Within SevenNet-l3i5 (machine-learned potential), SrCaSn2O6 (space group #44) is found to have a volume of 13 A^3/atom. BaSr2Ru3O9 (space group P4/mmm) (-0.5% biaxial strain in the (100) plane) was studied in MACE-MPA-0 (machine-learned potential), where its volume equals 13 A^3/atom. Within GGA-PBEsol, PbSi5C3Ge3 (space group #156) is found to have a volume of 15 A^3/atom. Within GGA-PBEsol, Cd5ZnS3Se3 (space group #156) is found to have a volume of 25 A^3/atom. TiVP4O14 (space group #1) (-2% equibiaxial strain in (001)) was studied in GGA-PBE, where its volume equals 13 A^3/atom. Within PET-OMat-S (machine-learned potential), Cr5Te8 (space group P-3m1) is found to have a volume of 25 A^3/atom. Measurements on unstrained BiCrO3 (C2/c) find a volume of 11.79 Å³/atom (130 K, diffraction). Within GGA-PBEsol, bismuth chromite (space group #155) (uniaxial [0001] strain of -2%) is found to have a volume of 13 A^3/atom. Within PET-MAD-S 1.6 (machine-learned potential), ordered Sn0.5Si0.5O2 (space group #65) is found to have a volume of 10 A^3/atom. Within revPBE, Pb3HgMgTe5 (space group #160) (P = 4 GPa) is found to have a volume of 31 A^3/atom. Within GFN1-xTB (tight binding), In4SbP3 (space group P-43m) is found to have a volume of 28 A^3/atom. Within PET-OMAD-S (machine-learned potential), PbSnS2 (space group #166) is found to have a volume of 25 A^3/atom. LiDyCo (space group #62) was studied in GGA-PBE, where its volume equals 18 A^3/atom.